Computed values

[GGA-PBEsol] Cu2CdGeSeTe3 (Cm), -1.5% biaxial strain in the (001) plane (remark: without LO-TO splitting): highest-frequency Γ mode without LO–TO splitting = 236 cm⁻¹
[r²SCAN] Sr2LaSi6 (P6/mmm) (remark: doubtful): density of electronic states g(E) within roughly 0.2 eV on either side of the Fermi level = 0.574 states/eV per atom
[G0W0+BSE] two-layer pseudowollastonite (calcium metasilicate) (No. 15), -1% biaxial strain in the (001) plane: refractive index n at 589 nm with electron-hole interaction = 1.692 [expt.: unstrained CaSiO3 (pseudowollastonite, C2/c): refractive index = 1.611 (at 589 nm)]
[GGA-PBEsol] rhombohedral ordered AlAs0.8Sb0.2 (No. 160) (remark: without LO-TO splitting): highest-frequency Γ mode without LO–TO splitting = 379 cm⁻¹
[PBEsol+SOC] monoclinic Co4Ir2Ni3 (No. 12): density of electronic states g(E) within roughly 0.4 eV on either side of the Fermi level = 1.492 states/eV per atom, maximum local spin moment = 1.453 μB, maximum absolute m_orb over all atomic sites = 0.133 μB
[r²SCAN] orthorhombic SnSe2 (tin diselenide) (No. 43) (remark: without LO-TO splitting): highest-frequency Γ mode without LO–TO splitting = 262 cm⁻¹
[r²SCAN] orthorhombic FeSeS (No. 31), +2.25% shear strain between [010] and [001]: softest optical mode frequency at q = 0 (negative if unstable) = 164.9 cm⁻¹, κ_l,avg (300 K) = 24.65 W m-1 K-1, isotopically pure lattice thermal conductivity κ_pure at 300 K, averaged over x, y and z = 27.27 W m-1 K-1
[MS-B86bl] cubic ZrIrZnIn (No. 216), +1% uniaxial strain along [110]: density of electronic states g(E) within roughly 0.2 eV on either side of the Fermi level = 0.203 states/eV per atom, ⟨v_F⟩ = 2.644 10⁵ m/s, E_strained − E_unstrained = 0.026 meV/atom, tension-positive uniaxial stress = 0.199 GPa
[WC] monoclinic ordered Ba0.25Sr0.5Ca0.25Te (No. 10) (remark: doubtful: it includes the strain energy of another functional's geometry): heat of formation = -1.70 eV atom⁻¹
[PET-OMAD-S (machine-learned potential)] delta′-NbN (P63/mmc), at 10 GPa: bulk modulus K = 339 GPa [expt.: NbN (hexagonal epsilon, P63/mmc) at ambient pressure: bulk modulus = 373 GPa (ceramic, 300 K, ultrasonic measurements)]
[GGA-PBEsol] cubic ordered Al0.25Ga0.75N (No. 215): volume per atom = 11.1 A^3/atom
[OFR2] trigonal Hg3SeTe2 (No. 156): heat of formation = -0.17 eV atom⁻¹
[LC-ωPBE] C40 CrSi2 (P6222): calculated minimum direct energy gap = 6.125 eV [expt.: smallest direct gap = 0.67 eV (optical absorption)]
[r²SCAN] rhombohedral Zn3C (No. 166): heat of formation = 0.74 eV atom⁻¹
[HSE12] orthorhombic GeGa2O4 (No. 40), +2% biaxial strain in the (010) plane, other dimensions held: calculated minimum direct energy gap = 5.057 eV
[r²SCAN] SrSn2TeS2 (C2) (remark: doubtful: the cells may differ in a second way, such as a distortion that only some of them made, so their differences needn't come from the stated change): relative permittivity ε_r (electronic contribution, averaged over directions) = 17.62